Calculations on Bi2TeO6 in Aea2 with DFT-HSE06 yield a calculated band gap of 2.86 eV.
With DFT-HSE06, we obtain for hexagonal Mo$_2$SeS$_3$ in P6$_3$/mmc, no. 194 a calculated band gap of 1.39 eV. When Mo2SeS3 (alloy, P63/mmc) is measured, the optical gap is 1.79 eV (1 layer, photoluminescence).
With DFT-HSE06, we obtain for triclinic Gd$_{16}$Ga$_8$O$_{35}$ in P1, no. 1 a calculated band gap of 3.53 eV.
With DFT-r2SCAN, we obtain for NaLa2Lu3 in P-3m1 a calculated band gap of 0.00 eV.
With DFT-r2SCAN, we obtain for UZrC2 in I41/amd a calculated band gap of 0.00 eV.
Calculations on Ba4Bi6O19 in I23 with DFT-r2SCAN yield a calculated band gap of 0.22 eV.
With DFT-HSE06, we obtain for triclinic Hf$_4$Zr$_3$SbO$_{16}$ in P1, no. 1 a calculated band gap of 3.48 eV.
Calculations on trigonal W$_3$TeS$_5$ in P321, no. 150 with DD-RSH-CAM with spin-orbit coupling yield a calculated band gap of 1.02 eV.
With DFT-HSE06, we obtain for tetragonal BaSrTi$_2$O$_6$ in P4/mmm, no. 123 a calculated band gap of 3.27 eV. Experiment gives Ba0.5Sr0.5TiO3 (alloy, Pm-3m) an optical gap of 3.05 eV (film, spin-coated at 5500 rpm on Si(100), annealed 850 C, reflectance Tauc plot).
Calculations on orthorhombic BaCH$_4$ in Pnma, no. 62 with G0W0 with spin-orbit coupling yield a calculated band gap of 4.70 eV.
Calculations on monoclinic Mn$_4$CoSb$_4$ in C2/m, no. 12 with DFT-r2SCAN yield a calculated band gap of 0.00 eV.
Calculations on cubic In$_3$TaSe$_4$ in I$\bar{4}$3m, no. 217 with DFT-HSE06 yield a calculated band gap of 2.19 eV.